DFT results

PBE+D3(BJ) gives ordered In0.5Ga0.5Se0.5S0.5 (space group P3m1) (1 GPa) an electron effective mass of 0.12 m_e.
PBE gives CaZn2S2Te (space group Imm2) (remark: doubtful) a mean electronic relative permittivity of 5.969 and a long-wavelength refractive index (mean over directions) of 2.443.
revTPSS gives an ultrathin sheet of ordered W0.5Mo0.5Te2 (in-plane εxx = εyy = +1.2%) a calculated smallest direct gap of 1.104 eV.
LDA predicts that α-SnO (space group P4/nmm) (+1.6% biaxial strain in the (001) plane) has a volume of 17.0 Å³/atom. As measured, unstrained SnO (P4/nmm) has a volume of 17.46 Å³/atom (diffraction).
PET-MAD-S 1.6 (machine-learned potential) predicts that rock-salt ScN has a bulk modulus of 202 GPa. When it is measured, the bulk modulus is 221 GPa (powder, synchrotron XRD in a diamond anvil cell to 53.9 GPa).
PBEsol predicts that NbP (space group Fm-3m) has a density of 6.503 g/cm³, a mean distance to the nearest neighbour of 2.510 Å, a lattice constant a of 5.020 Å and a shortest distance from Nb to another atom of 2.510 Å. When NbP (tetragonal, I41md) is measured, the density is 6.5 g/cm³ (298 K).
WC predicts that NiFe (space group P2/m) has a calculated band gap of 0.00 eV.
r2SCAN gives NiZnN2Cl2 (space group Amm2) a density of states within about 0.2 eV of the Fermi level of 0.397 states/eV per atom.
PBEsol predicts that Li6BiAs (space group P4/mmm) has an elastic Debye temperature of 335.2 K.
r2SCAN predicts that Cs2WI6 (space group Fm-3m) has a density of states within about 0.2 eV of the Fermi level of 1.234 states/eV per atom, a shear modulus (Hill average) of 5.72 GPa, a Young's modulus (Hill average) of 14.64 GPa, an elastic constant C11 of 15.97 GPa, an elastic constant C12 of 8.66 GPa and an elastic constant C44 of 7.71 GPa.
LDA predicts that RbNaO (space group P4/nmm) has a formation energy of -1.13 eV/atom.
PET-MAD-S 1.6 (machine-learned potential) gives Mg4S3Te (space group P3m1) a bulk modulus of 51 GPa.
r2SCAN+SOC gives LuGe2 (space group Cmmm) a density of states within about 0.2 eV of the Fermi level of 0.341 states/eV per atom.
PBE+D3(BJ) gives AuInNF (space group R3m) a calculated band gap of 0.00 eV.
PBE predicts that ordered Sn0.75Si0.25O2 (space group P3m1) has a density of 2.747 g/cm³, a mean distance to the nearest neighbour of 1.795 Å, a lattice constant a of 5.989 Å, a lattice constant c of 9.971 Å and a mean distance from the Sn site to its 4 nearest neighbours of 1.917 Å.
PBE predicts that SnZnSe2 (space group R-3m) has a lowest optical phonon at the zone centre (negative if imaginary) of -44.22 cm⁻¹.
PET-MAD-S 1.6 (machine-learned potential) gives BaAlSiH (space group P3m1) (-1.6% biaxial strain in the (0001) plane) (remark: without LO-TO splitting) a highest zone-center phonon of 1293 cm-1.
PBE+rVV10L gives PbSnO2 (space group Cmc21) (1.5 GPa) (remark: doubtful: the k-points may have missed a band edge, or a crossing of bands) an electron effective mass of 0.26 m_e.
PBE+D3(BJ) gives SbAlSeTe2 (space group R3m) a density of 5.980 g/cm³, a mean distance to the nearest neighbour of 2.812 Å, a lattice constant a of 4.008 Å, a lattice constant c of 28.92 Å and a mean distance from the Al site to its 6 nearest neighbours of 2.737 Å.
LDA gives HfTa2Fe (space group P4/mmm) a lattice constant a of 3.035 Å, a lattice constant c of 7.014 Å, a density of 15.33 g/cm³ and a mean distance to the nearest neighbour of 2.693 Å.
PBE predicts that pyrargyrite Ag3SbS3 (1 GPa) (remark: without LO-TO splitting) has a highest zone-center phonon of 323 cm-1. When Ag3SbS3 (R3c) at ambient pressure is measured, the highest zone-centre phonon is 322 cm⁻¹ (powder, 77 K, infrared absorption).
GW (G0W0 from PBE) gives ordered WS0.5Se1.5 (space group P3m1) (ε_[1-100] = +1%, uniaxial) a calculated band gap of 1.17 eV.
r2SCAN+D3(BJ) predicts that ordered Cs0.5K0.5GeBr3 (space group Pm) (ε_[100] = -2%, uniaxial) has an energy relative to the unstrained cell of 1.019 meV/atom and a uniaxial stress, positive in tension of -0.450 GPa.
PET-OMat-S (machine-learned potential) gives Ag6InSn (space group P4/mmm) (+2% (001) biaxial strain) an energy relative to the unstrained cell of 0.908 meV/atom and a mean in-plane stress, positive in tension of 0.396 GPa.